How well do first-principles methods describe C5H4N4S (Ibam)?

Volume. Calculations give 10.79 Å³/atom with r2SCAN+rVV10. In the lab it is 11.29 Å³/atom (298 K, diffraction).